Computed values

At the HSE06 level, Hf2Co3Al (R-3m) shows a DOS within ~0.2 eV of E$_{F}$ of 0.367 states/eV per atom, a G$_{H}$ of 87.62 GPa, a Young's modulus E in the Hill approximation of 225.7 GPa, an elastic tensor component C$_{11}$ of 322.2 GPa, an elastic tensor component C$_{12}$ of 72.05 GPa and an elastic tensor component C$_{13}$ of 113.7 GPa. According to evGW@r2SCAN, SrLa$_{2}$S$_{2}$F$_{4}$ (I4/mmm, #139) has a theoretical E$_{g}$ (direct) of 4.397 eV. At the PBEsol level, CaMg2BiAs (P3m1) shows a Debye temperature Θ$_{D}$ from the average sound velocity of 275.6 K. According to HSE12s, NaHgSbSe$_{4}$ (I$\bar{4}$, #82) has an elastic tensor component C$_{33}$ of 19.69 GPa, an elastic tensor component C$_{44}$ of 6.04 GPa, a Poisson's ratio (Hill) of 0.362, a v$_{L}$ (polycrystal) of 2.152 km s⁻¹, a transverse elastic wave velocity in the polycrystal of 1.001 km s⁻¹ and a Debye temperature Θ$_{D}$ from the average sound velocity of 103.9 K. At the MACE-MPA-0 (machine-learned potential) level, MgCd2Zn3Te6 (P3m1) shows an elastic tensor component C$_{44}$ of 12.67 GPa, a Poisson's ratio (Hill) of 0.327, a v$_{L}$ (polycrystal) of 3.403 km s⁻¹, a transverse elastic wave velocity in the polycrystal of 1.726 km s⁻¹ and a Debye temperature Θ$_{D}$ from the average sound velocity of 179.8 K. According to rev-vdW-DF2, V$_{3}$PtS$_{3}$Se$_{5}$ (P3m1, #156) (in the Sn$_{3}$PtS$_{3}$Se$_{5}$ lattice) has a DOS within ~0.4 eV of E$_{F}$ of 0.768 states/eV per atom, a spin polarization near the Fermi level of 79.08 % and a largest atomic spin magnetic moment of 1.473 Bohr magnetons. At the PBEsol level, Cu$_{2}$InGaS$_{4}$ (I$\bar{4}$, #82) (+3.6% shear deformation between [001] and [110]) shows a theoretical band gap of 0.35 eV. According to HISS+SOC, TiMo3Si2C6 (P3m1) has a V/N of 11.7 Å^3/atom. Experiment gives RuSe2 (Pa-3) a formation enthalpy of -175.3 kJ/mol (298.15 K, weighted average of second- and third-law evaluations, selenium vapour pressure). At the WC level, RuSe$_{2}$ (ruthenium diselenide) (P4$_{2}$/mnm, #136) shows a formation energy of -0.14 eV atom⁻¹. At the PBEsol level, Mn$_{2}$GaGe (I4mm, #107) shows an elastic tensor component C$_{12}$ of 64.67 GPa, an elastic tensor component C$_{13}$ of 109.1 GPa, an elastic tensor component C$_{33}$ of 309.7 GPa, an elastic tensor component C$_{44}$ of 103.8 GPa, a largest atomic spin magnetic moment of 0.354 Bohr magnetons and a Poisson's ratio (Hill) of 0.238. According to PBEsol+D3(BJ), MgZn$_{4}$S$_{3}$Se$_{2}$ (R3m, #160) (uniaxial strain ε = +3.6% along [1$\bar{1}$00]) has a V/N of 21.3 Å^3/atom. At the MACE-MPA-0 (machine-learned potential) level, CuGaCl$_{4}$ (I$\bar{4}$, #82) (biaxial ε$_{∥}$ = +1%, (001) plane) (remark: doubtful: it relaxed to a cell whose proportions differ from the given one's by over 8%) shows an E$_{strain}$ of 0.120 meV/atom and an average in-plane normal stress (+ tensile, − compressive) of 0.065 GPa. At the evGW0@r2SCAN level, Na$_{2}$AgAs (Cmcm, #63) (in the Na$_{2}$AgSb lattice) shows a theoretical band gap of 1.16 eV. At the SevenNet-l3i5+D3(BJ) (machine-learned potential) level, BaBi$_{2}$B$_{2}$O$_{7}$ (R32, #155) shows a wavenumber of the lowest-lying optical phonon at the Brillouin zone centre (negative if imaginary) of -91.12 cm^-1. At the r2SCAN level, Na$_{2}$CuAsTe$_{4}$ (I$\bar{4}$2m, #121) shows a crystallographic density D$_{x}$ of 4.304 g/cc, a mean NN distance of 2.708 Å, a lattice constant a of 6.018 Å, a length of lattice vector c of 14.80 Å and a mean bond length between the Te site and its 2 nearest neighbours of 2.607 Å. According to PBEsol, LaCoP (I4$_{1}$md, #109) (in the LaRhP lattice) has a DOS within ~0.2 eV of E$_{F}$ of 1.010 states/eV per atom, a spin polarization near the Fermi level of -17.77 % and a largest atomic spin magnetic moment of 0.255 Bohr magnetons. According to r2SCAN0, Al$_{2}$S$_{2}$Te (I4$_{1}$md, #109) has a V/N of 25.3 Å^3/atom. Measurements on SiC (R3m) at ambient pressure find a volume of 10.35 Å³/atom (diffraction). At the GFN1-xTB (tight binding) level, SiC (silicon carbide) (Cmmm, #65) (under 2 GPa pressure) shows a V/N of 15.1 Å^3/atom. According to HSE06, Pb$_{6}$SSe$_{4}$Te (P3m1, #156) (remark: doubtful) has a conduction-band effective mass of 0.16 m0. At the PBEsol level, Ba$_{2}$Ga$_{2}$Al$_{2}$Se$_{5}$S$_{3}$ (P1, #1) shows a conduction-band effective mass of 0.34 m0. At the PBEsol level, YScCu$_{2}$O$_{2}$Te$_{2}$ (P4mm, #99) shows a conduction-band effective mass of 1.16 m0. When unstrained MnGa4 (Im-3m) is measured, the band gap is 0 eV (a metal, no gap). According to PBEsol, MnGa$_{4}$ (Im$\bar{3}$m, #229) (biaxial ε$_{∥}$ = +1%, (111) plane) has a theoretical band gap of 0.00 eV. In experiments on MgGa2Se4 (defect chalcopyrite-like, tetragonal, I-4), the band gap is 2.96 eV (powder, 300 K, UV-Vis-NIR diffuse reflectance). According to LC-ωPBE, MgGa$_{2}$Se$_{4}$ (magnesium gallium selenide) (I$\bar{4}$2m, #121) has a theoretical band gap of 6.77 eV. At the r2SCAN+rVV10 level, CrWCu$_{8}$ (P2/m, #10) shows a DOS within ~0.4 eV of E$_{F}$ of 0.508 states/eV per atom.